DFT results

SevenNet-l3i5 (machine-learned potential) gives LuKF4 (P4/mmm) a cell volume per atom of 14.9 A^3/atom.
SevenNet-l3i5 (machine-learned potential) predicts that VRh3 (Pm-3m) has a cell volume per atom of 13.9 A^3/atom. In the lab, VRh3 (Pm-3m) shows a volume of 13.55 Å³/atom (diffraction).